DFT results

We ran B1WC on SiC [P3m1] (+2% uniaxial strain along [1-100], other dimensions held) and found that its calculated energy band gap is 2.59 eV. Measurements on unstrained SiC (2H, P63mc) find a band gap of 3.3 eV.

When cubic SrFeO3 (-1% biaxial strain in the (111) plane) is calculated with DFT-PBEsol, the magnetic moment per atom is 0.69 μB/atom. In the lab, unstrained SrFeO3 (Pm-3m) shows a saturation moment per atom of 0.7 μB (in a saturating field, 4 K, pulsed-field magnetization along [111]).

We ran rVV10 on FePdSb [#129] and found that its elastic stiffness constant C13 is 70.90 GPa, its elastic stiffness constant C33 is 159.4 GPa, its elastic stiffness constant C44 is 15.57 GPa, its largest single-site spin moment (m_max) is 2.563 μ_B, its Poisson's ratio (Hill) is 0.388 and its aggregate compressional wave velocity VP is 3.893 km s⁻¹.

We ran DFT-HSE06 on Rh2CoGe [#139] (on the lattice of Rh2CoSn) and found that its density of states within about 0.2 eV of the Fermi energy is 0.298 states/eV per atom, its spin polarization around the Fermi energy is 4.30 % and its largest single-site spin moment (m_max) is 2.370 μ_B.

When HfN [#189] (-1.5% biaxial strain in the (0001) plane) is calculated with DFT-r2SCAN (remark: doubtful: the average over energy may be far from the value at the Fermi level itself, and can even change the other way), the density of states within about 0.2 eV of the Fermi energy is 0.478 states/eV per atom.

When Nb2Ru3Mo4 [#164] is calculated with MACE-MPA-0 (machine-learned potential), the elastic stiffness constant C44 is 58.00 GPa, the Poisson's ratio (Hill) is 0.390, the aggregate compressional wave velocity VP is 5.845 km s⁻¹, the aggregate shear-wave velocity VS is 2.479 km s⁻¹ and the elastic Debye temperature θD is 332.6 K.

We ran DFT-HSE06 on SiO2 [#9] (-0.75% biaxial strain in the (001) plane) and found that its calculated energy band gap is 7.46 eV. Measurements on unstrained SiO2 (phase not stated) find a band gap of 9.2 eV.

We ran DFT-r2SCAN on ScRhNiSn [#216] and found that its density is 8.498 g/cm3, its mean nearest-neighbor separation is 2.743 Å, its lattice constant a is 6.335 Å and its average distance from the Ni site to its 12 nearest neighbors is 2.885 Å.